DFT results

[r2SCAN+SOC] Ca2Pd2Bi (C2/c), (010) surface, 11.3 Å thick layer: surface formation energy = 0.8 J m⁻²
[DFT-r2SCAN] RbIn4 (I4/mmm): electronic density of states near the Fermi level (within about 0.4 eV) = 0.336 states/eV per atom
[optB88-vdW] RuB (P-6m2): electronic density of states near the Fermi level (within about 0.4 eV) = 0.312 states/eV per atom
[DFT (LDA)] Zn4Sb3PI4 (Cm): ΔHf = -0.4 eV per atom
[DFT-r2SCAN] delta-tungsten mononitride: volume = 10 A^3/atom [lab value: volume 10.23 Å³/atom (diffraction)]
[DFT-HSE06] Ni2PO5 (Fddd): electronic density of states near the Fermi level (within about 0.4 eV) = 0.089 states/eV per atom, maximum site-projected spin moment = 1.506 Bohr magnetons
[DFT-PBEsol] Ti3CrCN3 (R3m), neutral vacancy on the N sublattice (site 2 of 3), supercell of 32 atoms: mean outward displacement of first-shell atoms from the defect site = 0.052 Å, maximum atomic displacement in the host lattice = 0.063 Å
[TM] TaNiAl6 (C2) (remark: doubtful: it includes the strain energy of another functional's geometry): ΔHf = -0.2 eV per atom